Q: What does r2SCAN, from the optical spectrum give for Mg5HgGa3Al [#99]?
A: The ħω_p (Drude) is 8.52 eV.

Task: estimate the HSE06+D3 result for ZnIn2Se4 (zinc indium selenide) [#156].
Answer: E_f -0.6 eV/atom

Task: estimate the HSE06 hybrid DFT result for KSeO2F (potassium fluoroselenite) [#62].
Answer: calculated bandgap 4.8 eV

Q: What does HSE06 hybrid DFT give for RbNa2BN2 [I4/mmm]?
A: The calculated lowest direct bandgap is 3.69 eV.

Task: estimate the RPBE against the same mixture result for V2B3 [Cmcm] (compare: mixture).
Answer: E_RPBE(compound) − E_RPBE(competing-phase mixture) -3 meV/atom

Task: estimate the r2SCAN meta-GGA result for Li4TiGeO6 [Cm].
Answer: calculated density 3.13 g cm⁻³, energy relative to competing phases 40 meV/atom and cohesive energy Ec 5.12 eV/atom

Q: What does r2SCAN meta-GGA give for Mg6SbPN2 [#121]?
A: The atomic volume is 15 Å^3/atom.

Task: estimate the r2SCAN meta-GGA result for Ag3AsS3 (silver thioarsenite) [#161].
Answer: magnetization M 0.0 μ_B/atom

Q: What does BEEF-vdW against the same mixture give for LiBi [#123] (compare: mixture)?
A: The ΔE vs. competing-phase mixture (BEEF-vdW) is 7 meV/atom.

Q: What does DFT-LDA give for PdPtGe2Se2 [#4]?
A: The magnetization M is 0.0 μ_B/atom.

Task: estimate the Boltzmann equation in PET-MAD, on a structure that the potential relaxed and DFT didn't result for RhSiS [P21/c] (temperature: 300).
Answer: coherence fraction κC/κL at 300 K (MLIP, BTE) 0.0 %, 4-phonon scattering normalised by total scattering for heat-transporting modes at 300 K (phonon Boltzmann equation, MLFF) 3 % and thermal-conductivity-weighted median phonon mean free path at 300 K from the BTE with a machine-learning interatomic potential 107.4 nm

Task: estimate the r2SCAN+rVV10 result for PrOBr (praseodymium oxybromide) [#129].
Answer: E_f -3.2 eV/atom

Task: estimate the HSE06 hybrid DFT result for LiAlTe2 [I-42d].
Answer: magnetization M 0.0 μ_B/atom

Q: What does DFT (PBE) give for LuOs3B2 [#191]?
A: The calculated density is 15.96 g cm⁻³, the energy relative to competing phases is 92 meV/atom, the cohesive energy Ec is 7.30 eV/atom and the density of states at the Fermi level is 0.46 per eV per atom.

Task: estimate the r2SCAN+rVV10 result for demicheleite-(I) (BiSI) [Pnma].
Answer: atomic volume 31 Å^3/atom
As measured, it has a volume of 29.62 Å³/atom (diffraction).

Q: What does HSE06, on the structure from r2SCAN+rVV10, of the electrons alone, at long wavelengths give for alpha-quartz BeF2 [P3121]?
A: The HSE06 refractive index is 1.343 and the HSE06 birefringence is 0.003.
Experiment gives BeF2 (phase not stated) a refractive index of 1.33 (at 590 nm).

Q: What does BSE on r2SCAN give for NOF3 (trifluoramine oxide) [#164]?
A: The F K-edge linear dichroism is 3.347 Mb and the BSE depth of the lowest-energy F K-edge XAS peak below the CBM is 7.3 eV.

Q: What does r2SCAN+rVV10 give for BaGeP2S6 [#7]?
A: The atomic volume is 25 Å^3/atom.

Q: What does r2SCAN+rVV10, averaged at 300 K give for ordered In0.2Al0.8P [#82]?
A: The ⟨mh*⟩ is 0.61 m_0.

Q: What does r2SCAN+rVV10 give for LiPF6 (lithium hexafluorophosphate) [#14]?
A: The calculated lowest direct bandgap is 8.78 eV.

Q: What does r2SCAN+rVV10 with independent particles and HSE06's gap give for KAgSe [#194]?
A: The ion-clamped dielectric constant within the independent-particle approximation (IPA) is 6.13, the spread of the absorption onset energy E_onset between polarisations is 1.78 eV, the maximum theoretical power conversion efficiency (PCE) of a solar absorber layer 500 nm thick is 32.7 % and the α at λ = 589 nm is 8.75 per μm.

Task: estimate the r2SCAN+rVV10 result for eta-Ti3N2.
Answer: E_f -1.7 eV/atom

Task: estimate the derived from HSE06 and from r2SCAN's bands with HSE06's correction to the gap (with spin-orbit coupling) result for RbLiS [P4/nmm].
Answer: calculated band gap with SOC 3.80 eV

Q: What does r2SCAN+rVV10 give for BiSCl (bismuth sulfochloride) [#62]?
A: The calculated density is 5.71 g cm⁻³, the energy relative to competing phases is 8 meV/atom and the cohesive energy Ec is 3.13 eV/atom.
As measured, BiSCl (Pnma) has a density of 6.04 g/cm³ (298 K, X-ray).

Task: estimate the r2SCAN+rVV10 result for Cu2ZrCl6 [R-3].
Answer: calculated density 3.52 g cm⁻³, energy relative to competing phases 16 meV/atom and cohesive energy Ec 3.92 eV/atom

Task: estimate the r2SCAN meta-GGA result for SrZr4(AsO4)6 [R-3].
Answer: E_f -2.3 eV/atom

Task: estimate the DFT (PBEsol) result for CaHf3S6 [#12].
Answer: magnetization M 0.0 μ_B/atom

Q: What does r2SCAN meta-GGA give for LaTiSn3 [#194]?
A: The atomic volume is 26 Å^3/atom.

Task: estimate the r2SCAN meta-GGA result for SrPt2 [Fd-3m].
Answer: magnetization M 0.0 μ_B/atom

Task: estimate the DD-RSH-CAM with spin-orbit coupling result for NaH2S(SeH) [#9].
Answer: calculated bandgap 5.3 eV

Task: estimate the a fit to the RPA's screening (on r2SCAN's bands) result for SiAsCl2 [#12].
Answer: range-separation parameter of the model dielectric function 1.20 Å⁻¹

Task: estimate the r2SCAN, averaged at 300 K result for PbSiO4 [I41/amd].
Answer: ⟨mh*⟩ 3.23 m_0